Crystal	Space group	Case	lab value	Functional	Remark	Result
CrMn3Ni2	Amm2	+0.8% biaxial strain in the (001) plane	-	PET-OMAD-S (machine-learned potential)	-	elastic strain energy 1.478 meV atom⁻¹; half-trace of the in-plane stress tensor (compression negative) 2.841 GPa
alpha-CF4	C2/c	at 4 GPa	CF4 (C2/c) at ambient pressure: volume 13.32 Å³/atom (diffraction)	r2SCAN+D4	-	V/N 10 Å3/atom
Ca5B3O9F	Cm	-	-	DFT (PBEsol)	-	E_onset (α = 10 μm⁻¹) 6.179 eV; reflectance R at λ = 589 nm 7.987 %; refractive index n (λ = 589 nm) 1.788; optical constant k at λ = 589 nm 0.000; refractive index n (λ = 193 nm) 2.408; optical constant k at λ = 193 nm 0.274
YInTi2O7	Imma	-	-	DFT (PBEsol)	-	V/N 11 Å3/atom
YScIn6	P4/mmm	-	-	WC	-	calculated energy band gap 0.0 eV
Rh2Mg2Sn	P-3m1	-	-	HSE06 hybrid DFT	-	V/N 18 Å3/atom
Pt2Cu2Mn	R-3m	-	-	r2SCAN meta-GGA	not the ground state	V/N 14 Å3/atom
NbPd2	Immm	-	-	r2SCAN meta-GGA	-	density of states within about 0.2 eV of the Fermi energy 0.592 states/eV per atom; avg. Fermi velocity vF 5.689 10⁵ m/s
Co5Pd4Ni	P3m1	-	-	MS-B86bl	-	density of states within about 0.2 eV of the Fermi energy 0.838 states/eV per atom; near-EF spin polarization -63.06 %; maximum spin magnetic moment on a single atom 2.071 μ_B
Ca2BiTaO6	Fm-3m	-	-	TPSS	-	ΔEf -2.3 eV per atom
Co3Ir2Si5	C2/m	+1.6% uniaxial strain along [100]	-	PBEsol+DMFT	-	maximum dynamically screened moment of a d shell in the paramagnetic state 0.220 μ_B; maximum instantaneous local moment of a d shell 1.363 μ_B; ratio of the quasiparticle effective mass to the band mass 1.230
Ir2Pd2CoNi3Si4	Pmm2	-	-	SevenNet-0 (machine-learned potential)	-	vt (polycrystal) 1.815 km s⁻¹; θD from the mean sound velocity 264.1 K